DFT results

Mg2ZnO3, (001) thin film, approximately 9 Å thick, {110} in cubic notation | DFT-HSE06 | calculated band gap: 2.75 eV
KNbS2 (space group P63/mmc), (11-20)-oriented surface, 8.5 Å thin film | DFT-PBE | EA: 2.21 eV
MgZnO2 (space group R-3m), (10-10)-oriented surface, 5.3 Å thin film | PBE+D3 (remark: doubtful: it includes the strain energy of another functional's geometry) | surface energy σ: 1.99 J/m2
GaAl2As2P (space group P3m1), (11-20)-oriented surface, 7.9 Å thin film | LAK | calculated direct band gap: 1.951 eV
As2Se3 (space group C2/m) | DFT (LDA) | harmonic mean of the directional hole effective masses: 0.194 m_e
RuIr3O8 (space group Cmmm), neutral vacant O site (site 1 of 3), vs. pure elements, 24 atoms/cell | SCAN (remark: doubtful: it includes the strain energy of another functional's geometry) | formation energy: 4.05 eV
GeSb2Te4 (space group R3m), freestanding sheet, 1L | DFT (LDA) (remark: doubtful) | ionization energy: 5.38 eV
2H-SiGe | PET-MAD-S 1.6 (machine-learned potential) | mean atomic volume: 21.4 Å3/atom
ZrTiO4 (space group P2/c) | DFT-PBE | calculated band gap: 2.75 eV; vs experimental value: ZrTiO4 (alloy, Pbcn): band gap = 3.65 eV (diffuse reflectance at room temperature)
TaWMo2 (space group Fm-3m), (110) surface, 6.7 Å film | DFT-PBE | work function φ: 4.86 eV
InGaAs2 (space group P3m1), (11-20)-oriented surface, 10.5 Å thin film | HSE03 | calculated direct band gap: 1.295 eV; vs experimental value: bulk Ga0.5In0.5As (alloy, F-43m): band gap = 0.75 eV
GaTe, neutral antisite Te on the Ga sublattice (site 2 of 3) in a sheet, periodic cell with 36 atoms | DFT-HSE06 (remark: doubtful) | calculated widest band gap in the vicinity of the Fermi level: 0.843 eV